Computed values

When LiSr4B3N6 (Im-3m, #229) is calculated with AM05, the theoretical largest gap near EF is 2.104 eV and the theoretical E_gap (HOMO-LUMO) is 2.104 eV. When a substitutional Au impurity at the Si site (Au_Si) in CdI2-type SiS2 (P-3m1, #164) (1/9 substitution) is calculated with r²SCAN, the theoretical largest gap near EF is 1.154 eV and the theoretical E_gap (HOMO-LUMO) is 0.000 eV. We ran GGA-PBEsol on a substitutional Mo impurity at the Zn site (Mo_Zn) in ilmenite ZnSnO3 (1/8 substitution) (remark: doubtful: the moment doesn't fit the electron count, so bands are partly filled on this k-mesh) and found that its theoretical largest gap near EF is 1.383 eV and its theoretical E_gap (HOMO-LUMO) is 0.000 eV. When undoped ZnSnO3 (R-3) is measured, the optical gap is 3.7 eV (at an unstated temperature, by optical absorption). We ran HSE on KYRuH6 (F-43m, #216) and found that its theoretical largest gap near EF is 3.666 eV and its theoretical E_gap (HOMO-LUMO) is 3.666 eV. We ran GGA-PBEsol on a neutral Se vacancy (site 5 of 6) in Na2In2GeSe6 (Cc) (44-atom cell) and found that its theoretical largest gap near EF is 1.335 eV and its theoretical E_gap (HOMO-LUMO) is 1.335 eV. Measurements on undoped Na2In2GeSe6 (monoclinic, Cc) find a band gap of 2.47 eV. We ran HSE on FeGaAl (I4mm, #107) and found that its theoretical largest gap near EF is 0.968 eV and its theoretical E_gap (HOMO-LUMO) is 0.968 eV. When a neutral Zn vacancy (site 4 of 4) in HgZn4S3Se2 (Imm2) (30-atom cell) is calculated with GGA-PBEsol, the theoretical largest gap near EF is 0.985 eV and the theoretical E_gap (HOMO-LUMO) is 0.000 eV. We ran GW (G₀W₀@r²SCAN) on chalcopyrite ZnSnAs2 and found that its theoretical largest gap near EF is 0.522 eV and its theoretical E_gap (HOMO-LUMO) is 0.522 eV. As measured, it has a band gap of 0.7 eV (polycrystal, thermal gap from Arrhenius slope of high-temperature conductivity). When Zn2Mo3O8 (P63mc) is calculated with r²SCAN0 (remark: doubtful: this method may have relaxed the cell to another structure than the given one), the theoretical largest gap near EF is 2.687 eV and the theoretical E_gap (HOMO-LUMO) is 2.687 eV. In the lab, it shows a band gap of 1.75 eV (polar hexagonal A2Mo3O8 (kamiokite type), single crystal, optical transmittance). When InGa3Al2Sb6 (C2, #5) is calculated with sX-LDA, the theoretical largest gap near EF is 0.644 eV and the theoretical E_gap (HOMO-LUMO) is 0.644 eV. We ran M06-HF on a substitutional Sn impurity at the Si site (Sn_Si) in Bi2Si2O7 (C2/m, #12) (1/6 substitution) and found that its theoretical largest gap near EF is 9.802 eV and its theoretical E_gap (HOMO-LUMO) is 9.802 eV. We ran r²SCAN on a neutral S vacancy (V_S) (site 6 of 6) in Zn7S6Te (R3m, #160) (cell size N_atoms = 42) and found that its theoretical largest gap near EF is 0.390 eV and its theoretical E_gap (HOMO-LUMO) is 0.390 eV.